- trigonal CaScCu₂Ge₂ (#164): MACE-MPA-0 (machine-learned potential) volume 19 Å³/atom
- tetragonal MgLaSn (#129): PBEsol resistivity at 300 K 67 μΩ cm
- hexagonal HfPdIn (#194): HISS density of states within about 0.2 eV of the Fermi level 0.440 states/eV per atom
- tetragonal V₂In (#139): HSE06 theoretical band gap 0.0 eV
- orthorhombic CdHg₃TeSSe₂ (#38): LDA (remark: doubtful: it includes the strain energy of another functional's geometry) formation energy -0.2 eV/atom
- rhombohedral Al₅PSb₄ (#160): optB86b-vdW theoretical smallest direct gap 0.330 eV
- In2Ga3AsBi4 (Imm2): r2SCAN (remark: without LO-TO splitting) highest zone-center phonon 206 cm-1
- Sr2ZrPdO6 (Fm-3m): PBEsol+DMFT largest lasting moment of a d shell in the paramagnet 0.000 μB, largest instantaneous moment of a d shell 1.094 μB
- rock-salt CaO (Fm-3m), -1.6% biaxial strain in the (111) plane: r2SCAN energy relative to the unstrained cell 5.697 meV/atom, mean in-plane stress, positive in tension -4.226 GPa
- orthorhombic PbMg₃SeTe₃ (#25): PBEsol formation energy -0.7 eV/atom
- tetragonal CuO (#131), -1.6% strain applied along the [100] axis: PET-MAD-S 1.6 (machine-learned potential) volume 11 Å³/atom [experiment: unstrained CuO (C2/c): volume 10.11 Å³/atom (diffraction)]
- Sc2SiGe (Amm2): r2SCAN (remark: without LO-TO splitting) highest zone-center phonon 332 cm-1
- monoclinic Ba₃RhO₆ (#12): PBEsol+DMFT (remark: not the ground state) largest lasting moment of a d shell in the paramagnet 1.880 μB, largest instantaneous moment of a d shell 2.309 μB
- tetragonal K₂MgI₄ (#139): PBEsol (remark: without LO-TO splitting) highest zone-center phonon 196 cm-1
- rhombohedral ZnGeAs₂ (#160): vdW-DF-cx volume 23 Å³/atom [experiment: ZnGeAs2 (I-42d): volume 22.40 Å³/atom (diffraction)]
- monoclinic Mo₃S₄SeTe (#8), pressure: 6 GPa: r2SCAN+D3(BJ) volume 18 Å³/atom
- In2Al4P3As3 (P3m1): MACE-MPA-0 (machine-learned potential) bulk modulus 75 GPa
- tetragonal Cs₂MnCl₄Br₂ (#139): BLYP (remark: without LO-TO splitting) highest zone-center phonon 312 cm-1
- zinc-blende BeSe (F-43m), +1.6% biaxial strain in the (110) plane, other dimensions held: LDA energy relative to the unstrained cell 5.023 meV/atom, mean in-plane stress, positive in tension 3.153 GPa
- Cu2YGaSe4 (I-42m), on the lattice of Cu2InGaSe4: PBEsol lowest optical phonon at the zone centre (negative if imaginary) 16.31 cm⁻¹
- tetragonal WNi₃Cd₂ (#123): HSE06 volume 14 Å³/atom
- hexagonal CsBrCl₂ (#194): r2SCAN theoretical smallest direct gap 2.881 eV
- rhombohedral BaPd (#166): PBEsol (remark: doubtful) resistivity at 300 K 39 μΩ cm
- Na5CuO4 (C2/m): evGW@r2SCAN theoretical smallest direct gap 3.900 eV